Computed values

We ran r2SCANh on rhombohedral Bi2Te3 [R-3m] and found that its bulk modulus is 20 GPa. Experiment gives it a bulk modulus of 28.1 GPa (powder, equation-of-state fit below 3.2 GPa). When spinel cadmium iron oxide [Fd-3m, No. 227] is calculated with r²SCAN, the formation energy is -1.5 eV per atom. In the lab, it shows a formation enthalpy of -1065 kJ/mol (298 K). We ran HSE06, corrected for spin-orbit coupling on zero-dimensional perovskite Cs4PbBr6 [R-3c] and found that its formation energy is -1.7 eV per atom. We ran evGW0 on KBaB5O9 [P21/c, No. 14] (geometry optimized with r2SCAN) and found that its computed least direct gap is 8.59 eV. When Heusler LiPd2Ge [Fm-3m, No. 225] is calculated with rev-vdW-DF2, the volume is 14 Å³ per atom. We ran optB86b-vdW on cubic cobalt diselenide and found that its spin moment of Co is 0.10 μB. When Ga4SnS7 [Pc, No. 7] is calculated with rev-vdW-DF2, the volume is 23 Å³ per atom. Experimentally, it has a volume of 22.91 Å³/atom (293 K, diffraction). We ran MS2 on holmium orthocobaltite [Pnma, No. 62] and found that its volume is 10 Å³ per atom. As measured, HoCoO3 (Pnma) has a volume of 10.27 Å³/atom (diffraction). We ran DFT-LDA on orthorhombic Sb2Se3 [Pnma] (remark: the highest polar mode's) and found that its TO phonon at Γ is 214 cm⁻¹. We ran revPBE+D3 on low-barium disilicate and found that its formation energy is -2.9 eV per atom. Experimentally, it has a formation enthalpy of -609 kcal/mol (298 K). When Ruddlesden-Popper Ba2ZrS4 is calculated with RPBE, the volume is 29 Å³ per atom. When cadmium thiogallate (CdGa2S4) is calculated with r²SCAN, the volume is 23 Å³ per atom. Measurements on it find a volume of 22.37 Å³/atom (diffraction). When Ca5(BO3)3F [Cm] is calculated with BLYP, the formation energy is -3.2 eV per atom. When zircon-type cerium(III) vanadate is calculated with revPBE+D3, Reuss's bound, as under hydrostatic pressure, the bulk modulus is 102 GPa. In experiments on it, the bulk modulus is 125 GPa (zircon, powder, 300 K, high-pressure synchrotron XRD). We ran MS2 on 1T-ZrS2 [P-3m1] (remark: without LO-TO splitting) and found that its highest zone-center phonon is 332 cm⁻¹. When it is measured, the highest zone-centre phonon is 334 cm⁻¹ (1T trigonal, 300 K, micro-Raman spectroscopy). We ran r²SCAN on alpha-anhydrous sodium tetraborate and found that its volume is 11 Å³ per atom. When it is measured, the volume is 11.34 Å³/atom (298 K, diffraction). When zinc-blende InAs [F-43m] is calculated with BEEF-vdW, the isotropic shear modulus is 24.3 GPa, the isotropic Young's modulus is 61.7 GPa, the isotropic Poisson's ratio is 0.272, the elastic constant C11 is 66.4 GPa, the elastic constant C12 is 34.4 GPa and the elastic constant C13 is 34.4 GPa. Experimentally, it has a shear modulus of 28 GPa, a Young's modulus of 74 GPa, a Poisson's ratio of 0.28 (polycrystal), a C11 of 83.4 GPa (cubic, single crystal, 298 K) and a C12 of 45.26 GPa (zinc blende, 300 K). When Ag2PdO2 [Immm, No. 71] is calculated with GGA-PBE, the lattice constant a is 3.044 Å, the lattice constant b is 4.567 Å and the lattice constant c is 10.261 Å. When it is measured, a = 3.008, b = 4.555, c = 9.898 Å (diffraction, on the paper's own axes). When D022 TiAl3 [I4/mmm] is calculated with RPBE, the formation energy is -0.4 eV per atom. In the lab, it shows a formation enthalpy of -145.6 kJ/mol (300 K). When lithium tetrahydridoborate [Pnma, No. 62] is calculated with rVV10, the lattice constant a is 6.915 Å, the lattice constant b is 4.353 Å and the lattice constant c is 6.606 Å. When ytterbium dialuminide [Fd-3m, No. 227] (geometry optimized with r2SCAN) is calculated with RPA, the formation energy is -0.5 eV per atom. When vacancy-ordered double perovskite Cs2SnBr6 [Fm-3m] (on the r2SCAN+rVV10 structure) is calculated with G0W0 from r2SCAN, the computed band gap is 3.6 eV. When B2 HfCo is calculated with optB86b-vdW, the magnetic moment is 0.0 μB per atom. We ran vdW-DF2 on cubic nickel diselenide and found that its computed band gap is 0.0 eV. We ran QSGW with the vertex on rock-salt sodium bromide [Fm-3m, No. 225] (lattice parameters and atomic positions from r2SCAN+rVV10) and found that its computed least direct gap is 7.40 eV. Measurements on it find a band gap of 7.5 eV (rock-salt, approximate). We ran MS2 on filled skutterudite CeOs4P12 and found that its lattice constant a is 8.048 Å. Experimentally, it has a = 8.075 Å (skutterudite). When hexagonal gallium mononitride (geometry optimized with r2SCAN) is calculated with QSGW, the computed least direct gap is 4.24 eV. Measurements on it find a band gap of 3.39 eV (bulk). We ran BEEF-vdW on Cr5Ge3 [I4/mcm] and found that its lattice constant a is 9.463 Å and its lattice constant c is 4.790 Å. In the lab, it shows a = 9.427, c = 4.786 Å (D8m). We ran r2SCANh on EuMg2Sb2 [P-3m1, No. 164] and found that its formation energy is -1.0 eV per atom. We ran RPBE on EuCdGeS4 [Ama2] and found that its lattice constant a is 10.580 Å, its lattice constant b is 10.480 Å and its lattice constant c is 6.585 Å. When Cs2ZnSn3Se8 [P212121] (on the r2SCAN+rVV10 structure) is calculated with G0W0 from r2SCAN, the computed least direct gap is 2.47 eV. As measured, it has a band gap of 2.12 eV (orthorhombic). We ran HSE on CsCl-type CsBr [Pm-3m] and found that its elastic constant C33 is 28.4 GPa, its elastic constant C44 is 5.5 GPa and its elastic constant C66 is 5.5 GPa. In experiments on it, the C44 is 7.49 GPa (cubic, single crystal, 298 K).